Computed values

When monoclinic Cu₂Ir₂MoW₃ [Pm] ((010) biaxial strain, ε = -1.5%) is calculated with r²SCAN, the longest distance from Cu to its first shell of neighbours is 2.775 Å and the strain normal to the (010) plane is 0.986 %.
When rhombohedral Be₄CdS₄Te [R3m] is calculated with PET-OMat-S (machine-learned potential), the volume is 18.0 Å³ per atom.
When monoclinic Cu₇O₄Tl [C2/m] is calculated with GGA-PBEsol, the mean electron mass is 0.16 electron masses.
We ran GGA-PBE on Mg2STe [P3m1] and found that its theoretical smallest direct gap is 1.566 eV.
We ran PBE+D3(BJ) on monoclinic MoSeTe [P2₁/m] ((001) biaxial strain, ε = +0.8%) and found that its theoretical band gap is 0.00 eV.
When bixbyite scandium sesquioxide is calculated with HSEsol, the theoretical band gap is 5.65 eV. Experiment gives Sc2O3 (Ia-3) a band gap of 6.0 eV (cubic).
We ran GGA-PBEsol on orthorhombic As₄HfIr₃Rh₃ [Amm2] ((100) biaxial strain, ε = +2%) and found that its theoretical band gap is 0.00 eV.
We ran MACE-MPA-0 (machine-learned potential) on rhombohedral Co₂Cu₃ [R-3m] ((0001) biaxial strain, ε = +1.5%) and found that its volume is 11.7 Å³ per atom.
When orthorhombic AsNbPTa [Imm2] is calculated with GGA-PBEsol (remark: doubtful), the mean Fermi velocity is 3.215 10⁵ m/s.
When BaSrHfSnO6 [F-43m] (+0.75% uniaxial strain along [110]) is calculated with GGA-PBEsol, the theoretical smallest direct gap is 3.992 eV.
We ran GGA-PBEsol on alpha-ditantalum carbide [P-3m1] ((0001) biaxial strain, ε = -1%) and found that its lattice constant a is 3.067 Å, its lattice constant c is 4.953 Å, its density is 15.39 g/cm³, its mean distance to the nearest neighbour is 2.171 Å, its shortest distance from C to its first shell of neighbours is 2.171 Å and its longest distance from C to its first shell of neighbours is 2.171 Å. Measurements on unstrained Ta2C (P-3m1) find a = 3.094, c = 4.918 Å and a density of 15.1 g/cm³ (298 K).
When monoclinic Al₃InO₆ [Pm] is calculated with r²SCAN, the volume is 10.8 Å³ per atom.
We ran rev-vdW-DF2 on trigonal Al₂Ge₂Te₅ [P-3m1] ((0001) biaxial strain, ε = -1.2%) and found that its volume is 26.9 Å³ per atom.
We ran GGA-PBEsol on SnS2 [I4/m] (-0.75% uniaxial strain along [001]) and found that its volume is 26.5 Å³ per atom.
When tetragonal O₄SiSn [P-42₁m] is calculated with SevenNet-0 (machine-learned potential), the volume is 10.2 Å³ per atom.
When LuNbO4 [P-4m2] (at 8 GPa) is calculated with GGA-PBEsol, the hole mass (harmonic mean over directions) is 1.406 m_e.
We ran GGA-PBEsol on cubic perovskite barium zirconium oxide (remark: doubtful) and found that its hole mass (harmonic mean over directions) is 1.272 m_e.
We ran PBEsol+U on cubic Ba₂O₆TiZr [Fm-3m] and found that its theoretical band gap is 2.61 eV. Experiment gives Ba2O6TiZr (alloy, Pm-3m) a band gap of 3.3 eV (diffuse reflectance).
We ran HSE06@PBE on monoclinic GeIn₂O₇Si [Cm] ((100) biaxial strain, ε = -0.8%) and found that its theoretical smallest direct gap is 4.316 eV.
We ran rVV10 on rhombohedral GeS₂Sc₂Te₂ [R3m] (1.5 GPa) and found that its density is 4.424 g/cm³, its mean distance to the nearest neighbour is 2.666 Å and its mean distance from the Sc site to its first shell of neighbours is 2.964 Å.
We ran GGA-PBEsol on monoclinic In₆Se₇ [P2₁/m] and found that its volume is 25.2 Å³ per atom. Experimentally, In6Se7 (P21) has a volume of 25.55 Å³/atom (diffraction).
We ran SevenNet-l3i5 (machine-learned potential) on YSc2In2N5 [I4/mmm] and found that its energy relative to the I4mm order is -12.40 meV/atom.
We ran DFT-LDA on monoclinic As₃Ga₄In₄P₅ [Cm] (Cm ordering, 58% unlike pairs) (remark: doubtful: it includes the strain energy of another functional's geometry) and found that its energy relative to the Cm order with 50% unlike pairs is -0.844 meV/atom.
We ran GGA-PBE on LiIO3 [P63] (+2% biaxial strain in the (0001) plane, other dimensions held) and found that its static permittivity is 8.2. In the lab, unstrained LiIO3 (P63) shows a static permittivity of 6.6 (for longitudinal-wave transducer element).